Simulation summary

compound & symmetry & case & theory & remark & result & measured \\
\hline
orthorhombic Sn$_2$SSe & Amm2 & at 2 GPa & rVV10 & - & lattice parameter a 4.213 Å; length of lattice vector b 4.191 Å; cell length c 11.57 Å; D$_{calc}$ 5.666 g/cm3; mean nearest-neighbour (NN) spacing 2.687 Å; smallest first-neighbour distance of tin 2.617 Å & - \\
tetragonal ScInN$_2$ & P4/mmm & uniaxially strained by +3% along [001], zero transverse strain & GW (G₀W₀@PBE) & - & calculated band gap 0.89 eV & - \\
rhombohedral SiGe & R3m & (0001) biaxial strain, ε$_∥$ = +1%, ε$_⊥$ = 0 & Tersoff (force field) & without LO-TO splitting & highest phonon wavenumber at q = 0 (without LO–TO splitting) 478 cm-1 & Si0.5Ge0.5 (diamond-type random alloy, Fd-3m): highest zone-centre phonon 490 cm⁻¹ (film, 300 K, Raman scattering) \\
tetragonal Pb$_2$ScBiO$_6$ & P4/mmm & - & SevenNet-0 (machine-learned potential) & - & formation energy per atom -1.58 eV atom⁻¹ & - \\
orthorhombic Ta$_2$WMo$_2$ & Fmmm & - & PBEsol & - & lattice parameter a 3.175 Å; length of lattice vector b 4.566 Å; cell length c 22.44 Å; D$_{calc}$ 15.06 g/cm3; mean nearest-neighbour (NN) spacing 2.714 Å; smallest first-neighbour distance of tungsten 2.686 Å & - \\
tetragonal BaPd$_2$CTe & P4mm & - & rSCAN & - & electronic density of states near the Fermi level (within about 0.2 eV) 0.378 states/eV per atom & - \\
monoclinic MgV$_2$O$_6$ & C2/m & at 4 GPa & PBEsol & - & D$_{calc}$ 3.898 g/cm3; mean nearest-neighbour (NN) spacing 1.746 Å; smallest first-neighbour distance of vanadium 1.675 Å; largest V–ligand distance in the first coordination shell 2.112 Å; relative volume change -20.07 % & - \\
kappa-Al$_2$O$_3$ & - & (001)-plane biaxial strain: +2% & r²SCAN & - & reciprocal of the direction-averaged inverse hole effective mass 1.460 m_0; E$_{strained}$ − E$_{unstrained}$ 10.18 meV atom⁻¹; average in-plane stress (tensile positive) 8.885 GPa & - \\